First-principles data

| crystal | symmetry | system | expt. | functional | remark | volume [Å³/atom] |
|---|---|---|---|---|---|---|
| hexagonal KHBr2 | P63/mmc, hexagonal | - | - | r2SCAN | - | 36.4 |
| rhombohedral barium digermanide (BaGe2) | R-3m, rhombohedral | - | BaGe2 (I41/amd): volume = 27.93 Å³/atom (diffraction) | MACE-MPA-0 (machine-learned potential) | - | 29.6 |
| Li2ScBiTe4 | P2/m | - | - | rev-vdW-DF2 | - | 28.2 |
| tetragonal V7Cr | I4/mmm, tetragonal | biaxial ε∥ = +3%, (001) plane | - | r2SCAN | - | 13.3 |
| tetragonal LaLu2Zn | P4mm, tetragonal | - | - | PBEsol | - | 26.1 |
| InZn5 | P4/mmm | - | - | HSE06 | - | 17.2 |
| orthorhombic strontium pyrotantalate (Sr2Ta2O7) | Cmcm, orthorhombic | 5 GPa | Sr2Ta2O7 (Cmc21) at ambient pressure: volume = 13.84 Å³/atom (diffraction) | PBEsol | - | 13.4 |
| tetragonal Ti3Cu2 | I4/mmm, tetragonal | 8 GPa | - | r2SCAN | - | 14.0 |
| monoclinic Au5In | C2/m, monoclinic | - | - | HSE06 | - | 18.1 |
| TaPt | Pmma | +2% uniaxial strain along [001] | - | vdW-DF2 | - | 17.8 |
| 1T-platinum disulfide | P-3m1, trigonal | biaxial ε∥ = -3%, (10-10) plane | unstrained PtS2 (P-3m1): volume = 18.26 Å³/atom (diffraction) | r2SCAN+D3(BJ) | - | 17.7 |
| rock-salt indium monoselenide | Fm-3m, cubic | biaxial ε∥ = +1.5%, (001) plane | - | PBEsol | doubtful: the k-mesh, or the interpolation on it, may be too coarse | 24.9 |